* CuCoTe2 (P-3m1): r2SCAN+rVV10 volume 19.0 Å³ per atom
* Mg₅InGa₆Al₃Te₂₀ (C2): r2SCAN shear modulus 17 GPa, Young's modulus 42 GPa
* La2AlRhO6 (P21/c): r2SCAN density 7.15 g/cm³, cohesive energy 6.38 eV/atom
* Al2TiS4 (P-3m1): r2SCAN+rVV10 (remark: the magnetic order is undecided) largest atomic moment 1.18 μB, magnetisation 0.00 T, size of the spin polarisation at Fermi level 0.00 %
* Na₃AgMo₂O₈ (R-3m): r2SCAN volume 13.6 Å³ per atom
* CuMg₂AlTe₄ (I-4): HSEsol calculated least direct gap 2.55 eV, density 4.52 g/cm³, energy above competing phases 16 meV/atom
* Li₁₄Pt₅B₁₀C₁₀ (R-3m): r2SCAN+D4 energy of formation -0.45 eV per atom
* CuW₆N₉ (P-62m): r2SCAN volume 12.0 Å³ per atom
* (201) Ba₁₆GdSc₁₄AlO₄₀ surface (Pm): r2SCAN surface energy 0.81 J/m²
* GeSi₃O (P3): r2SCAN shear modulus 58 GPa, Young's modulus 140 GPa
* NaAlSiTeSe₂S (P1): r2SCAN+rVV10 shear modulus 12 GPa, Young's modulus 29 GPa
* Ca3Mg8RuRh3 (I4/mmm), neutral Rh vacancy: r2SCAN change of the net moment by a vacancy 0.47 μB
* Na₂GaAlO₄ (I-4): r2SCAN density 3.44 g/cm³, energy above competing phases 13 meV/atom, cohesive energy 4.92 eV/atom
* BiB3O6 (Pca21): a fit to the RPA's screening (on r2SCAN's bands) inverse range of the screening 1.47 Å⁻¹
* NbMo₆S₈ (P-1): r2SCAN energy of formation -0.81 eV per atom
* Hf₅TiC₄ (C2/m): r2SCAN energy of formation -0.82 eV per atom
* CaTe (P6₃/mmc): r2SCAN+rVV10 shear modulus 27 GPa, Young's modulus 66 GPa
* Ag₂Ta₄O₁₁ (R-3c): HSE06 net moment 0.00 μB per atom
* InI (Cmcm): optB86b-vdW net moment 0.00 μB per atom
* (12-2) Pt₁₄CuGe surface (P2/m): r2SCAN work function 5.57 eV
* Ta₃SiTe₆ (Pnma): r2SCAN+rVV10 bulk modulus 41 GPa
* ScTe₂ (P-3m1): rVV10 volume 31.2 Å³ per atom
* NaZr₃N₃H (Pm-3m): r2SCAN calculated band gap 0.00 eV
* YB₆ (Pm-3m): r2SCAN bulk modulus 180 GPa [experimental value: bulk modulus 165.9 GPa (cubic CaB6-type, 300 K, synchrotron X-ray diffraction in diamond anvil cell)]
* Na₂ZnCoO₄ (P2/c), element: O: r2SCAN energy of a vacancy of O in a face 1.54 eV
* Sn₂GeSi (I-42d): HSE06 calculated least direct gap 0.61 eV, calculated band gap with spin-orbit coupling 0.49 eV, density 5.03 g/cm³, energy above competing phases 91 meV/atom
* Sc₄AlN₃ (P6₃/mmc): r2SCAN elongation of the equilibrium shape 1.37, flatness of the equilibrium shape 1, share of the equilibrium shape on its main form of face 57 %, mean surface energy of the equilibrium shape 1.65 J/m², formation energy of a 5 nm particle -1.545 eV per atom, sphericity of the equilibrium shape 0.91
* TaNiB₂ (Pnma): r2SCAN energy of formation -0.67 eV per atom
* (10-1) (NH₄)₂ThW₆(HS₃)₂(S₂)₄S₂Cl₁₂ surface (P-1), against: water: HSE06, as a correction to r2SCAN+rVV10 (remark: about 0.8 eV more on a face of like energy) ionisation energy by HSE06 5.87 eV, electron affinity by HSE06 2.87 eV
* TiAs₂O₅ (P-42₁m), neutral O vacancy (VO): HSE06 change of the net moment by a vacancy 0.00 μB
* (100) orthorhombic Cr₂Mo₃O₁₂ surface, slab: large: the study of adsorption in HSE06 (starting from r2SCAN's structures) adsorption energy of O by HSE06 2.89 eV
* AuTaO₃ (C2/m): r2SCAN bulk modulus 78 GPa